Computed values

* lithium niobium sulfide (Li3NbS4) in P-43m, cubic: DFT-PBEsol νH 0.264, longitudinal sound speed in the polycrystalline material 3.297 km/s, polycrystalline shear wave velocity 1.868 km/s, Debye temperature ΘD from the average sound velocity 205.8 K
* GeHfO3 in Amm2, orthorhombic, at 3 GPa: PET-OMAD-S (machine-learned potential) average volume per atom 13.3 Å^3/atom
* barium strontium iridium oxide (Ba2SrIrO6) in Fm-3m, cubic: DFT-PBEsol (remark: not the ground state; doubtful) density of states within about 0.2 eV of the Fermi energy 0.342 states/eV per atom, highest spin magnetic moment among all atomic sites 1.365 μ_B
* CoNi2Si6 in P-3m1, +6.75% shear strain between [1-100] and [0001]: DFT (LDA) calculated bandgap energy 0.00 eV
* Hf-Ag-Cd compound Hf2AgCd in P4mm, tetragonal: SCAN density of states within about 0.2 eV of the Fermi energy 0.333 states/eV per atom, ⟨vF⟩ 5.785 10⁵ m/s
* antifluorite Mg2Pb, -1.5% biaxial strain in the (001) plane: DFT (LDA) calculated bandgap energy 0.00 eV
* SnGeSi4N8 in Pm, monoclinic, +2.4% biaxial strain in the (001) plane: HSE06@PBE calculated smallest direct gap 3.996 eV
* mercury manganese selenide (HgMnSe2) in P3m1, trigonal: DFT-PBE magnetization M 1.25 Bohr magnetons per atom
* Mn2Ge2Se3Te in Pm, monoclinic: rev-vdW-DF2 heat of formation -0.16 eV per atom
* vacancy-ordered double perovskite Cs2HfI6, +3% biaxial strain in the (110) plane, other dimensions held: DFT-r2SCAN strain energy per atom 5.377 meV/atom, average in-plane stress (tensile positive) 0.561 GPa
* BiAs5Se2Te7, sheet, on the lattice of BiSb5Se2Te7: DFT (LDA) VBM depth below vacuum 5.50 eV
* silver phosphide (AgP2) in P21/c, monoclinic, +3% shear strain between [001] and [010]: DFT-PBE strain energy per atom 2.595 meV/atom, σ_shear 1.429 GPa
* Sr2RuNbO6 in I4/m, -1.5% biaxial strain in the (001) plane: PBEsol+D3(BJ)-ATM magnetization M 0.10 Bohr magnetons per atom
* ZrSiO4 in P-6m2, hexagonal: DFT-PBE average volume per atom 23.7 Å^3/atom; vs measured: ZrSiO4 (I41/amd): volume 10.94 Å³/atom (diffraction)
* SnSiO4 in Cmmm, orthorhombic: GW (G₀W₀@LDA) calculated bandgap energy 4.63 eV
* β-GaS in P63/mmc, +1.5% uniaxial strain along [1-100]: HSE06@PBE calculated bandgap energy 2.14 eV; vs measured: unstrained GaS (beta polytype, hexagonal, P63/mmc): band gap 2.59 eV (77 K)